Formula & Space group & Case & Method & Result & expt. \\
\hline
Nd₂SrO₄ & Cmcm, No. 63 & - & PBEsol & shear elastic modulus 41 GPa; modulus of elasticity in tension 109 GPa & - \\
okayamalite (Ca₂SiB₂O₇) & - & - & r2SCAN & volumetric mass density 3.31 g cm⁻³; formation energy with respect to competing phases -1 meV per atom; cohesive energy (E_coh) 6.50 eV per atom & - \\
GaAlB₂O₆ & Cc, No. 9 & - & r2SCAN & computed bandgap 4.9 eV & - \\
Ba9(AsO5)(AsO4)5 & P1 & - & r2SCAN+rVV10 & bulk modulus 79 GPa & - \\
RuCa₂H₆ (111) surface & Fm-3m, No. 225 & - & r2SCAN+rVV10 & surface energy 0.7 J/m^2 & - \\
Mg4Se3Br2 & Fdd2 & - & r2SCAN+rVV10 & V/N 23 Å^3/atom & - \\
alpha-MoO3 & Pnma & - & r2SCAN+rVV10 & bulk modulus 61 GPa & - \\
Y₃AsS₃ & Pm-3m, No. 221 & - & r2SCAN+rVV10 & volumetric mass density 4.19 g cm⁻³; formation energy with respect to competing phases 142 meV per atom; cohesive energy (E_coh) 5.73 eV per atom & - \\
RhNi & I4₁/amd, No. 141 & - & r2SCAN & bulk modulus 208 GPa & - \\
MnMg₂N₂ & Ibam, No. 72 & - & HSE06 & computed bandgap 1.6 eV & - \\
Li4Sr4Ga3AlN8 & P1 & - & r2SCAN & V/N 13 Å^3/atom & - \\
LaZr2N3 & P63/mmc & - & r2SCAN & magnetization M 0.0 μB/atom & - \\
Rh₂Zr₂N & P-3m1, No. 164 & - & r2SCAN & magnetization M 0.0 μB/atom & - \\
HfAlCoTe₃ & P-3m1, No. 164 & - & r2SCAN+rVV10 & magnetization M 0.0 μB/atom & - \\
Be₃MgTe₄ & I-42m, No. 121 & - & r2SCAN+rVV10 & bulk modulus 54 GPa & - \\
TiZr₄N & C2/c, No. 15 & - & r2SCAN & magnetization M 0.0 μB/atom & - \\
B2 NiAl & Pm-3m & (211) surface, no spin & r2SCAN & work function 4.7 eV & NiAl (CsCl structure (B2), Pm-3m): work function = 4.81 eV ((110) face, photoemission low-energy cutoff) \\
orthorhombic copper germanium selenide (101) surface & Imm2, No. 44 & - & r2SCAN & surface energy 0.3 J/m^2 & - \\
La2N2S & C2/c & - & r2SCAN & V/N 19 Å^3/atom & - \\
Zr₈O₃N₂ (110) surface & C2/m, No. 12 & - & r2SCAN & surface energy 1.9 J/m^2 & - \\
Zn47Cr15Zr2N64 & Cm & compare: mixture & LDA & DFT-LDA atomic volume 10.96 Å^3/atom; E_f (LDA) -0.422 eV per atom & - \\
Mo3Ga3Si2As & C2 & (110) surface & r2SCAN+rVV10 & surface energy 2.1 J/m^2 & - \\
InPtZn₃₇CuTe₄₀ & Pm, No. 6 & - & r2SCAN+rVV10 & magnetization M 0.0 μB/atom & - \\
MoGaO₄ & C2/m, No. 12 & - & r2SCAN & largest atomic magnetic moment 0.41 μB; magnetization 0.00 T; E(lowest non-FM order) − E(FM) -1.8 meV per magnetic atom & - \\